Calculated properties

Within DFT (PBEsol), orthorhombic NbPt₂ (010) in Immm (film thickness 9.9 Å) is found to have a density of states within about 0.2 eV of the Fermi level of 0.839 states/eV per atom.
Within DFT (PBE), monoclinic ordered AlP₀.₅Sb₀.₅ (010) in Cm (film thickness 8.3 Å) is found to have an ionization energy of 5.2 eV.
Within r2SCAN+rVV10, monoclinic Nb₂Cr₂CN (010) in P2₁/m (film thickness 4.6 Å) (remark: doubtful) is found to have a net magnetic moment of 0.4 μB/atom.
monoclinic ordered Sc₀.₄In₀.₂Al₀.₂Ga₀.₂N in C2/m was studied in DFT-LDA, where its hole mass (harmonic mean over directions) equals 0.676 m_e.
In5GaAs2PSb3 in Pm was studied in PET-MAD-S 1.6 (machine-learned potential), where its volume equals 30 Å³/atom.
Pb incorporated on the In sublattice (Pb_In) (next to 1 P and 3 Sb) in rhombohedral ordered InP₀.₅Sb₀.₅ in R3m (sublattice concentration 1/14) was studied in DFT (PBEsol), where its lattice constant a equals 4.395 Å, its lattice constant c equals 21.73 Å, its mean distance from the doped site to its 4 nearest neighbours equals 2.817 Å and its change in volume per atom equals 1.434 %.
Within GFN1-xTB (tight binding), Ga6N5P in P3m1 is found to have a bulk modulus of 85 GPa.
Within PBE+D3(BJ), a neutral Te-site vacancy (V_Te) in tetragonal Ba₂CuO₂Te in P4/mmm (24-atom supercell, elemental reference states) (remark: doubtful: it includes the strain energy of another functional's geometry) is found to have a formation energy of 1.9 eV.
When ZrSi (orthorhombic) is measured, the formation enthalpy is -35.4 kcal/mol. Within MACE-MPA-0 (machine-learned potential), CrB-type zirconium monosilicide is found to have a formation energy of -0.9 eV/atom.
Within DFT-LDA, L12 MnNi₃ (111) in Pm3̄m (film thickness 6.2 Å) is found to have a work function of 4.9 eV.
Measurements on In0.2Ga0.8N (alloy, P63mc) find a band gap of 2.58 eV (film, 51 nm, band-edge photoluminescence peak). Within HSE06@PBE, monoclinic ordered In₀.₂Ga₀.₈N in C2/m is found to have a calculated band gap of 1.6 eV.
Within LAK, monoclinic scandium orthotantalate in P2₁ is found to have a calculated band gap of 3.8 eV.
Within PBE+D3(BJ), a neutral Ge vacancy (4-fold site) in Ge5SiN8 in F-43m (28-atom cell, from the pure elements) (remark: doubtful: it includes the strain energy of another functional's geometry) is found to have a formation energy of 8.7 eV.
P substituting for S in Ag4HfS4 in I-42m (1 in 16) was studied in revPBE (remark: doubtful), where its net spin moment of the cell equals 0.444 μB and its largest spin moment on one atom equals 0.125 μB.
Within PBE+D3(BJ), monoclinic AgAl₃ (010) in C2/m (film thickness 4.4 Å) is found to have a surface energy of 1.3 J/m2.
A neutral Se-site vacancy (V_Se) (3-fold site) in rhombohedral Sb₂Se₂Te in R3m (+3% biaxial strain in the (0001) plane, 35-atom supercell) was studied in PBE+D3(BJ), where its mean outward shift of the defect site's first shell of neighbours equals -0.052 Å and its largest shift of a host atom equals 0.092 Å.
A neutral Li interstitial in Ge3Si in P3m1 (36-atom cell, Ge-rich) was studied in DFT (PBEsol), where its formation energy equals 0.0 eV.
Within PBE+D3(BJ), a two-dimensional (2D) nanosheet of monoclinic indium(II) selenide (layer count 4) is found to have a mean distance to the nearest neighbour of 2.688 Å, a height between the outermost atoms of 16.50 Å and a mean spacing of the layers of 4.421 Å.
A two-dimensional (2D) nanosheet of CdI2-type platinic oxide (1 monolayer) was studied in r2SCAN+D3(BJ), where its mean electron effective mass equals 1.41 m_e.
tetragonal AuZr₂ (001) in I4/mmm (film thickness 17.1 Å) was studied in DFT (PBE), where its density of states within about 0.2 eV of the Fermi level equals 0.962 states/eV per atom.
F incorporated on the C sublattice (F_C) (site 3 of 3) in triclinic Hf₂Ti₄C₃N₃ in P1 (sublattice concentration 1/6) was studied in r2SCAN meta-GGA, where its substitution energy equals -2.2 eV.
Within PET-OMat-S (machine-learned potential), a neutral Si-site vacancy (V_Si) (site 4 of 5) in monoclinic ordered Ge₀.₃₇₅Si₀.₆₂₅ in Pm (32-atom supercell, Ge-rich conditions) is found to have a formation energy of 3.3 eV.
trigonal ordered In₀.₂₅Ga₀.₇₅Te₀.₂₅S₀.₇₅ in P3m1 was studied in PBE+D3(BJ), where its lattice constant a equals 3.789 Å, its lattice constant c equals 16.02 Å, its density equals 4.568 g/cm³, its mean distance to the nearest neighbour equals 2.480 Å and its mean distance from Te to its 3 nearest neighbours equals 2.604 Å.
Within SevenNet-0 (machine-learned potential), neutral interstitial O (Oᵢ) in orthorhombic dilithium metasilicate in Cmc2₁ (48-atom supercell, elemental reference states) is found to have a formation energy of 1.9 eV.